HSE predicts that Ru5AgCo4 [No. 123] (uniaxial [100] strain of +1%) has a near-Fermi-level density of states (DOS, window half-width ≈ 0.2 eV) of 0.420 states/eV per atom, a near-E_F spin polarization of -11.12 % and a largest on-site spin moment of 2.201 Bohr magnetons.

GGA-PBEsol gives CuZn3Se4 [No. 215] (remark: doubtful: the average over energy may be far from the value at the Fermi level itself, and can even change the other way) a near-Fermi-level density of states (DOS, window half-width ≈ 0.2 eV) of 0.561 states/eV per atom.

rMS-RPBEl gives In2NiYb [No. 63] a near-Fermi-level density of states (DOS, window half-width ≈ 0.2 eV) of 0.433 states/eV per atom.

HSE predicts that SnNi3 [No. 225] (at p = 16 GPa) has a near-Fermi-level density of states (DOS, window half-width ≈ 0.2 eV) of 0.396 states/eV per atom and an average Fermi velocity of 8.180 10⁵ m/s.

HSE predicts that BiLa [No. 123] (keeping the LaSb lattice) has a near-Fermi-level density of states (DOS, window half-width ≈ 0.2 eV) of 0.441 states/eV per atom.

GGA-PBEsol predicts that Ag4Au5Sb [No. 156] (at p = 4 GPa) has a near-Fermi-level density of states (DOS, window half-width ≈ 0.2 eV) of 0.268 states/eV per atom.

GGA-PBEsol gives Pd3Ni2Rh4 [No. 71] a near-Fermi-level density of states (DOS, window half-width ≈ 0.2 eV) of 1.675 states/eV per atom, a near-E_F spin polarization of -2.46 % and a largest on-site spin moment of 0.769 Bohr magnetons.

LDA (VWN) gives TaZr4N4 [No. 87] a near-Fermi-level density of states (DOS, window half-width ≈ 0.2 eV) of 0.328 states/eV per atom.

optB88-vdW gives Hf3AgCu2Zn3 [P-62m] a near-Fermi-level density of states (DOS, window half-width ≈ 0.2 eV) of 0.652 states/eV per atom.

AM05 predicts that AgLaSbF [No. 129] has a near-Fermi-level density of states (DOS, window half-width ≈ 0.2 eV) of 0.036 states/eV per atom.

WC predicts that YGeTeO6 [No. 149] (remark: doubtful: the average over energy may be far from the value at the Fermi level itself, and can even change the other way) has a near-Fermi-level density of states (DOS, window half-width ≈ 0.2 eV) of 0.485 states/eV per atom.

LDA gives VSiCSn [No. 25] a near-Fermi-level density of states (DOS, window half-width ≈ 0.2 eV) of 0.864 states/eV per atom, a near-E_F spin polarization of 51.87 % and a largest on-site spin moment of 2.158 Bohr magnetons.

r²SCAN gives Ru4VSc3 [No. 166] (biaxially strained by +0.75% in the (0001) plane) a near-Fermi-level density of states (DOS, window half-width ≈ 0.2 eV) of 0.534 states/eV per atom, an energy relative to the unstrained structure of 1.340 meV atom⁻¹ and a half-trace of the in-plane stress tensor (compression negative) of 1.952 GPa.

r²SCAN gives RhMnAs [No. 189] (↑↑ spin arrangement) a near-Fermi-level density of states (DOS, window half-width ≈ 0.2 eV) of 0.621 states/eV per atom, a near-E_F spin polarization of -24.82 % and a largest on-site spin moment of 3.945 Bohr magnetons. Measurements on RhMnAs (P-62m) find an ordered moment of 3.55 μB (for Mn, roughly, at 6 K, by neutron diffraction).

rev-vdW-DF2 gives Sn3S2Te4 [No. 156] (uniaxial [11-20] strain of +4.5%) a near-Fermi-level density of states (DOS, window half-width ≈ 0.2 eV) of 0.505 states/eV per atom and a longitudinal stress in uniaxial tension (+) or compression (−) of 0.228 GPa.

HSE predicts that Rh2V [No. 139] (keeping the CrRh2 lattice) has a near-Fermi-level density of states (DOS, window half-width ≈ 0.2 eV) of 0.631 states/eV per atom, an average Fermi velocity of 6.462 10⁵ m/s, a polycrystalline shear modulus in the Voigt-Reuss-Hill approximation of 114.1 GPa, an isotropic Young's modulus in the Voigt–Reuss–Hill (VRH) scheme of 306.7 GPa, a c11 of 576.6 GPa and a c12 of 163.4 GPa.

r²SCAN predicts that Cu2Co2Nb3 [No. 139] (at p = 3 GPa) (remark: doubtful: two programs disagree under PBEsol) has a near-Fermi-level density of states (DOS, window half-width ≈ 0.2 eV) of 0.499 states/eV per atom and a largest on-site spin moment of 1.157 Bohr magnetons.

OFR2 gives IrLu3O [No. 167] (keeping the Sc3IrO lattice) a near-Fermi-level density of states (DOS, window half-width ≈ 0.2 eV) of 0.727 states/eV per atom.

vdW-DF-C09 gives AgPd2RhMg4 [No. 166] (biaxially strained by +3% in the (0001) plane) a near-Fermi-level density of states (DOS, window half-width ≈ 0.2 eV) of 0.420 states/eV per atom.

r2SCAN+SOC predicts that ZrNbHfS6 [No. 146] has a near-Fermi-level density of states (DOS, window half-width ≈ 0.2 eV) of 0.514 states/eV per atom.

r²SCAN predicts that BiAuSr [No. 109] has a near-Fermi-level density of states (DOS, window half-width ≈ 0.2 eV) of 0.336 states/eV per atom and a relative total energy (P-6m2 phase taken as zero) of 40.74 meV atom⁻¹.

MS0 gives SnSeTe [No. 11] a near-Fermi-level density of states (DOS, window half-width ≈ 0.2 eV) of 0.132 states/eV per atom.

r²SCAN predicts that Pt2W3Ta [No. 65] has a near-Fermi-level density of states (DOS, window half-width ≈ 0.2 eV) of 0.515 states/eV per atom, a polycrystalline shear modulus in the Voigt-Reuss-Hill approximation of 90.91 GPa, an isotropic Young's modulus in the Voigt–Reuss–Hill (VRH) scheme of 247.5 GPa, a ν (Hill average) of 0.361, a polycrystalline longitudinal sound velocity of 4.623 km/s and a S-wave velocity of the polycrystalline material of 2.154 km/s.

GGA-PBEsol gives Sc5Sb4S [No. 71] a near-Fermi-level density of states (DOS, window half-width ≈ 0.2 eV) of 0.280 states/eV per atom.

r²SCAN predicts that Co3PtNi2 [P2/m] (+0.75% uniaxial strain along [010]) has a near-Fermi-level density of states (DOS, window half-width ≈ 0.2 eV) of 0.749 states/eV per atom, a near-E_F spin polarization of -62.09 %, a largest on-site spin moment of 2.064 Bohr magnetons, an energy relative to the unstrained structure of 0.789 meV atom⁻¹ and a longitudinal stress in uniaxial tension (+) or compression (−) of 2.651 GPa.

AM05 gives MnCu4Te3Se [No. 8] a near-Fermi-level density of states (DOS, window half-width ≈ 0.2 eV) of 0.374 states/eV per atom, a near-E_F spin polarization of 56.81 % and a largest on-site spin moment of 3.385 Bohr magnetons.

r²SCAN predicts that W7Nb [No. 123] (uniaxial [110] strain of +1.2%) has a near-Fermi-level density of states (DOS, window half-width ≈ 0.2 eV) of 0.338 states/eV per atom, an energy relative to the unstrained structure of 3.055 meV atom⁻¹ and a longitudinal stress in uniaxial tension (+) or compression (−) of 5.066 GPa.

GGA-PBEsol predicts that NaIn3 [Pm-3m] (remark: doubtful) has a near-Fermi-level density of states (DOS, window half-width ≈ 0.2 eV) of 0.540 states/eV per atom and an average Fermi velocity of 9.011 10⁵ m/s.

r²SCAN predicts that TaVGe [Imma] (-2.4% uniaxial strain along [100], other dimensions held) has a near-Fermi-level density of states (DOS, window half-width ≈ 0.2 eV) of 0.642 states/eV per atom and a longitudinal stress in uniaxial tension (+) or compression (−) of -8.188 GPa.

MS1 predicts that Sn3Co2Y3 [No. 12] has a near-Fermi-level density of states (DOS, window half-width ≈ 0.2 eV) of 0.608 states/eV per atom.

mBEEF predicts that Bi3Sc4Se [No. 65] (at p = 4.5 GPa) has a near-Fermi-level density of states (DOS, window half-width ≈ 0.2 eV) of 0.338 states/eV per atom.

SCAN gives Ta3B4 [No. 71] (+2.4% biaxial strain parallel to (001), zero out-of-plane strain) a near-Fermi-level density of states (DOS, window half-width ≈ 0.2 eV) of 0.276 states/eV per atom.